Calculated properties

When PdGe (Cmcm) is calculated with r2SCAN, the density is 9.23 g/cm³, the energy above competing phases is 187 meV/atom, the cohesive energy is 4.22 eV/atom and the states at Fermi level is 0.33 per eV per atom.
When AgIn3As2Te2 (P-4m2) is calculated with r2SCAN+rVV10, the magnetic moment is 0.00 μB per atom.
We ran r2SCAN on the (11-20) surface plane of PbO (R-3) and found that its surface energy is 0.20 J/m².
We ran the study of doping limits (r2SCAN+rVV10, against HSE06's band edges) on rock salt AgI and found that its n-type doping limit below the conduction-band bottom is 0.91 eV.
In the lab, Y6WO12 (Fm-3m) shows a density of 6000 kg/m³. When Y6WO12 (R-3) is calculated with HSE06, the calculated least direct gap is 4.77 eV, the density is 5.92 g/cm³ and the energy above competing phases is -14 meV/atom.
Experimentally, SiS2 (I-42d) has a volume of 21.34 Å³/atom (diffraction). We ran r2SCAN+D4 on CdI2-type SiS2 and found that its volume is 18.3 Å³ per atom.
When the (116) surface of SrRh2As2 (I4/mmm) is calculated with r2SCAN, the work function is 3.48 eV.
We ran r2SCAN+rVV10 on PtGeSe (Pca21) and found that its bulk modulus is 140 GPa.